{"formula": "WGe2(001) surface", "sg": "I4/mmm", "case": "12.3 Å thick film", "xc": "r²SCAN+rVV10", "work function [eV]": 4.66}
{"formula": "Ni3Al4", "sg": "C2/m", "case": "(001) surface, 4.5 Å film", "xc": "DFT (LDA)", "work function [eV]": 4.50}
{"formula": "TaNbW3", "sg": "I4mm", "case": "(110) surface, 9.1 Å film", "xc": "DFT-PBEsol", "work function [eV]": 4.75}
{"formula": "TiSi2", "case": "slab model of the (001) surface, slab thickness of about 9 Å", "xc": "SCAN", "work function [eV]": 3.71}
{"formula": "B2 CoAl(110) surface", "case": "9.9 Å thick film", "xc": "DFT-PBEsol", "work function [eV]": 4.96}
{"formula": "C", "case": "P substituting for C in a sheet, 12.5% P", "xc": "DFT-PBE", "remark": "doubtful", "work function [eV]": 4.39}
{"formula": "Mo(111) surface", "sg": "Im-3m", "case": "7.3 Å thick film", "xc": "revPBE", "work function [eV]": 3.47, "observed": "work function 4.4 eV (single crystal, (111) face, thermionic emission)"}
{"formula": "C54 TiGe2(100) surface", "case": "5.0 Å thick film", "xc": "MS2", "work function [eV]": 4.00}
{"formula": "Pb2SnSe3", "sg": "I4/mmm", "case": "(100) surface, 6.4 Å film", "xc": "optB86b-vdW", "remark": "doubtful", "work function [eV]": 4.34}
{"formula": "SnSiTe", "sg": "P4/nmm", "case": "two-dimensional structure, 2 layers thick", "xc": "DFT-PBE", "work function [eV]": 5.03}
{"formula": "NiSbS", "sg": "P213", "case": "(001) surface, 6.0 Å film", "xc": "DFT-PBE", "work function [eV]": 4.55}
{"formula": "PtNiGe2(010) surface", "sg": "P21/m", "case": "5.4 Å thick film", "xc": "DFT-PBEsol", "work function [eV]": 4.72}